First-principles data

DFT-r2SCAN predicts that Sc₄BiS₃ (I4/mmm, #139) (uniaxially strained by -1% along [110]) has a density of states within about 0.2 eV of the Fermi level of 0.469 states/eV per atom, an energy relative to the unstrained cell of 0.688 meV/atom and a uniaxial stress, positive in tension of -1.036 GPa.

rev-vdW-DF2 gives Pd₂Ga₃ (P6₃/mmc, #194) a density of states within about 0.2 eV of the Fermi level of 0.369 states/eV per atom.

vdW-DF3-opt2 gives ScPd5Ge2 (Immm) a density of states within about 0.2 eV of the Fermi level of 0.444 states/eV per atom.

DFT-PBEsol gives Zr₂N₂Te (P3̄m1, #164) (uniaxially strained by +1.5% along [112̄0]) a density of states within about 0.2 eV of the Fermi level of 0.137 states/eV per atom, an energy relative to the unstrained cell of 1.876 meV/atom and a uniaxial stress, positive in tension of 2.464 GPa.

DFT-r2SCAN gives Co₄PdFe (Cm, #8) a density of states within about 0.2 eV of the Fermi level of 0.850 states/eV per atom, a spin polarisation near the Fermi level of -70.11 % and a largest spin moment on one atom of 2.905 μB.

DFT (LDA) gives Ni3Sn4 (C2/m) (-2.4% uniaxial strain along [100]) (remark: doubtful: the average over energy may be far from the value at the Fermi level itself, and can even change the other way) a density of states within about 0.2 eV of the Fermi level of 0.417 states/eV per atom.

r²SCAN-L gives Pt₅GaAs (P4/mmm, #123) a density of states within about 0.2 eV of the Fermi level of 0.162 states/eV per atom.

DFT-r2SCAN gives Sc₃RhNi₂Ge₃ (Amm2, #38) (+6.75% [001]/[010] shear strain) a density of states within about 0.2 eV of the Fermi level of 0.468 states/eV per atom, an energy relative to the unstrained cell of 17.54 meV/atom and a shear stress of 5.234 GPa.

DFT-r2SCAN gives AuAl₈ (I4/mmm, #139) (-0.75% biaxial strain parallel to (100)) a density of states within about 0.2 eV of the Fermi level of 0.304 states/eV per atom, an energy relative to the unstrained cell of 1.050 meV/atom and a mean in-plane stress, positive in tension of -1.545 GPa.

optB88-vdW predicts that LaIrGa5 (P4/mmm) has a density of states within about 0.2 eV of the Fermi level of 0.318 states/eV per atom.

r²SCAN+rVV10 gives AuCd-type MoPt (+1.5% biaxial strain parallel to (001)) a density of states within about 0.2 eV of the Fermi level of 0.716 states/eV per atom and a mean Fermi velocity of 3.740 10⁵ m/s.

r²SCAN+rVV10 predicts that titanium(III) oxychloride (Pmmn, #59) (uniaxially strained by -0.75% along [010]) (remark: doubtful: the average over energy may be far from the value at the Fermi level itself, and can even change the other way) has a density of states within about 0.2 eV of the Fermi level of 0.507 states/eV per atom.

DFT-PBEsol gives PtAu₄ (Immm, #71) a density of states within about 0.2 eV of the Fermi level of 0.388 states/eV per atom.

rSCAN predicts that WP (P63/mmc) has a density of states within about 0.2 eV of the Fermi level of 0.934 states/eV per atom and a mean Fermi velocity of 4.176 10⁵ m/s.

OFR2 gives FeCl₂F₆ (R3̄, #148) (same cell size and shape as OsCl₂F₆) (remark: doubtful: the average over energy may be far from the value at the Fermi level itself, and can even change the other way) a density of states within about 0.2 eV of the Fermi level of 0.621 states/eV per atom.

DFT-r2SCAN gives ZrCo2As2 (P-3m1) (remark: doubtful: the average over energy may be far from the value at the Fermi level itself, and can even change the other way) a density of states within about 0.2 eV of the Fermi level of 0.831 states/eV per atom.

DFT-r2SCAN predicts that Zr3GeP (Cmcm) has a density of states within about 0.2 eV of the Fermi level of 0.603 states/eV per atom, a shear modulus (Hill average) of 54.57 GPa, a Young's modulus (Hill average) of 142.8 GPa, a Poisson's ratio (Hill average) of 0.308, a longitudinal speed of sound in a polycrystal of 5.620 km/s and a transverse speed of sound in a polycrystal of 2.958 km/s.

HISS+SOC gives Sc₃RhPd₂Ga₃ (P6̄2m, #189) a density of states within about 0.2 eV of the Fermi level of 0.473 states/eV per atom.

vdW-DF predicts that Mg₂PdO₃ (Immm, #71) (+6.75% [100]/[010] shear strain) has a density of states within about 0.2 eV of the Fermi level of 0.690 states/eV per atom, an energy relative to the unstrained cell of 12.17 meV/atom and a shear stress of 5.281 GPa.

DFT-PBEsol predicts that LaHf₅N₄ (C2/m, #12) has a density of states within about 0.2 eV of the Fermi level of 0.412 states/eV per atom.

DFT (LDA) gives SnNi3S4 (P-43m) a density of states within about 0.2 eV of the Fermi level of 0.823 states/eV per atom.

vdW-DF2 gives Pd₃Pb₄ (R3̄m, #166) (same cell size and shape as Pd₃Sn₄) a density of states within about 0.2 eV of the Fermi level of 0.464 states/eV per atom.

DFT-PBEsol predicts that Sc₂Ti₃N₄ (P3̄m1, #164) (+1% biaxial strain parallel to (0001)) has a density of states within about 0.2 eV of the Fermi level of 0.467 states/eV per atom, an energy relative to the unstrained cell of 3.081 meV/atom and a mean in-plane stress, positive in tension of 4.743 GPa.

r²SCAN+rVV10 predicts that Ta₈Ge (I4/mmm, #139) has a density of states within about 0.2 eV of the Fermi level of 0.796 states/eV per atom.

AM05 predicts that Ag₄TeSe₅ (I4/m, #87) has a density of states within about 0.2 eV of the Fermi level of 0.503 states/eV per atom.

r²SCAN+SOC predicts that Zr₂CoNi₃Ge₃ (Amm2, #38) (+2% equibiaxial strain in (001), other strain components zero) has a density of states within about 0.2 eV of the Fermi level of 0.671 states/eV per atom, an energy relative to the unstrained cell of 14.05 meV/atom and a mean in-plane stress, positive in tension of 7.587 GPa.

DFT-r2SCAN gives Ti (P6/mmm) a density of states within about 0.2 eV of the Fermi level of 0.837 states/eV per atom, a mean Fermi velocity of 2.146 10⁵ m/s, a shear modulus (Hill average) of 70.75 GPa, a Young's modulus (Hill average) of 177.0 GPa, an elastic constant C11 of 210.5 GPa and an elastic constant C12 of 83.33 GPa. Measurements on it find a shear modulus of 60 GPa (polycrystal, resonant ultrasound), a Young's modulus of 152 GPa (polycrystal, resonant ultrasound), a C11 of 178.9 GPa (300 K, measured polycrystal stiffness) and a C12 of 90.2 GPa (300 K, measured polycrystal stiffness).

OFR2 predicts that SrMgIn₂Ga₂ (P3̄m1, #164) has a density of states within about 0.2 eV of the Fermi level of 0.471 states/eV per atom.

DFT-r2SCAN gives α-tantalum hemicarbide (-4.5% equibiaxial strain in (101̄0), other strain components zero) a density of states within about 0.2 eV of the Fermi level of 0.214 states/eV per atom, an energy relative to the unstrained cell of 131.9 meV/atom and a mean in-plane stress, positive in tension of -37.64 GPa.

v2-sregTM predicts that Ni₆ZnCd (P6̄m2, #187) has a density of states within about 0.2 eV of the Fermi level of 0.928 states/eV per atom, a spin polarisation near the Fermi level of -58.46 % and a largest spin moment on one atom of 0.476 μB.

optB88-vdW predicts that LiZnGe (P6₃/mmc, #194) has a density of states within about 0.2 eV of the Fermi level of 0.237 states/eV per atom.

WC predicts that ZnPbTe2 (P4/mmm) has a density of states within about 0.2 eV of the Fermi level of 0.304 states/eV per atom and a mean Fermi velocity of 5.643 10⁵ m/s.